First-principles data

LiCo2GaO4 in C2/m, +3% biaxial strain in the (001) plane, other dimensions held by DFT-PBEsol => energy relative to the unstrained cell 14.15 meV/atom, mean in-plane stress, positive in tension 7.579 GPa
anatase titanium(IV) oxide in I41/amd, under biaxial strain of +3% in the (001) plane, other dimensions fixed by DFT-PBEsol => mean distance to the nearest neighbour 1.980 Å, shortest distance from O to its first shell of neighbours 1.980 Å, longest distance from O to its first shell of neighbours 1.984 Å
MgB2H8 in P42nm, -0.5% biaxial strain in the (100) plane by r2SCAN+D4 => hole mass (harmonic mean over directions) 2.055 m_e, energy relative to the unstrained cell 0.088 meV/atom, mean in-plane stress, positive in tension -0.152 GPa
BePbAs2 in R3m by PET-OMAD-S (machine-learned potential) => volume 23 Å³/atom
tetragonal WO3 in P4/ncc by DFT-PBEsol => formation energy -2.2 eV/atom; vs measured: WO3 (P21/c): formation enthalpy = -842.5 kJ/mol (298 K, Kubaschewski thermochemical tables)
ordered In0.75Al0.25N in Pm by DFT-PBEsol => hole mass (harmonic mean over directions) 0.167 m_e
InAl5N6 in P3m1 by MACE-MPA-0 (machine-learned potential) => volume 11 Å³/atom
WReS4 in P-6m2 by PBE+D3(BJ) => lattice constant a 3.153 Å, lattice constant c 11.98 Å, density 8.020 g/cm³, mean distance to the nearest neighbour 2.402 Å